Simulation summary

H2HgNCl (space group No. 51), +0.5% uniaxial strain along [010]; rVV10; V/N 15 Å3/atom
Pd6AgAu3Sn2 (space group No. 8); PET-MAD-S 1.6 (machine-learned potential); V/N 17 Å3/atom
Hg3Mg3S5Te (space group No. 156); r²SCAN0; V/N 25 Å3/atom
Si2CGe (space group No. 156); PBEsol; V/N 15 Å3/atom
Ga3BP4 (space group R3m); r²SCAN+D4; V/N 18 Å3/atom
Rh3Sn (space group No. 221); rev-vdW-DF2; V/N 15 Å3/atom
Li2InAlS2Se2 (space group No. 5); PET-OMat-S (machine-learned potential); V/N 23 Å3/atom
AlBNP (space group P3m1), -1% uniaxial strain along [1-100]; PET-MAD-S 1.6 (machine-learned potential); V/N 11 Å3/atom
Pb2HgSTe2 (space group No. 164); r²SCAN; V/N 30 Å3/atom
ordered ScSe0.5S0.5 (space group No. 194); r²SCAN; V/N 19 Å3/atom
Y6Zn2AlIn3 (space group No. 107); PBEsol; V/N 24 Å3/atom
beta-gallium monoselenide (space group No. 194), -0.75% uniaxial strain along [1-100]; r²SCAN+D3(BJ); V/N 24 Å3/atom; vs experimental value: unstrained GaSe (P63/mmc): volume = 24.24 Å³/atom (diffraction)
RbNaZnF6 (space group P312); r²SCAN; V/N 17 Å3/atom
Mg2Ge2As3P (space group No. 5); PET-OMAD-S (machine-learned potential); V/N 24 Å3/atom
TiNb6In (space group No. 200); r²SCAN; V/N 18 Å3/atom
Hf4O (space group No. 221); LDA; V/N 17 Å3/atom